Within PBE, zirconium nickel silicide (ZrNiSi2) (Pmn2_1) (+3% uniaxial deformation along [001]) is found to have a cell volume per atom of 15 A^3/atom.

K2SnGeCl6 (Pm) ((100) biaxial strain, ε = +0.75%) was studied in PET-OMAD-S (machine-learned potential), where its cell volume per atom equals 30 A^3/atom.

Sn6C5Ge (P3m1) was studied in r2SCAN+rVV10, where its cell volume per atom equals 18 A^3/atom.

Within SevenNet-l3i5 (machine-learned potential), the Co-Ag-Cu compound CoAg2Cu (Ama2) (-2% uniaxial deformation along [010]) is found to have a cell volume per atom of 15 A^3/atom.

Within PBE, GeHf2O6 (C2) is found to have a cell volume per atom of 21 A^3/atom.

Within PBEsol, the Sr-Ca-Au-Hg compound Sr3Ca3Au2Hg2 (Amm2) ((001) biaxial strain, ε = +2%) is found to have a cell volume per atom of 31 A^3/atom.

Measurements on BeSO4 (I-4) find a volume of 11.59 Å³/atom (diffraction). Within MACE-MPA-0 (machine-learned potential), BeSO4 (F-43m) is found to have a cell volume per atom of 15 A^3/atom.

cadmium zinc oxide (CdZn2O3) (P3m1) was studied in r2SCAN, where its cell volume per atom equals 13 A^3/atom.

scandium aluminum nitride (ScAlN2) (R-3m) was studied in r2SCAN+D3(BJ), where its cell volume per atom equals 10 A^3/atom.

Within PBE+U, gadolinium titanium antimonide (Gd3TiSb5) (P6_3/mcm) is found to have a cell volume per atom of 26 A^3/atom.

Within PBEsol, Nb4CN3 (P-3m1) is found to have a cell volume per atom of 11 A^3/atom.

Experiment gives unstrained GaNbO4 (C2) a volume of 12.59 Å³/atom (diffraction). Within PBE, GaNbO4 (Cmmm) (+1% biaxial strain in the (001) plane) is found to have a cell volume per atom of 11 A^3/atom.